Calculated properties

With r²SCAN, we obtain for MoTiC in P3m1, no. 156 a mean atomic volume of 12.5 A^3/atom.
Calculations on Ag in Fm-3m with r²SCAN yield a mean atomic volume of 17.3 A^3/atom. In the lab, Ag (Fm-3m) shows a volume of 17.05 Å³/atom (293 K, diffraction).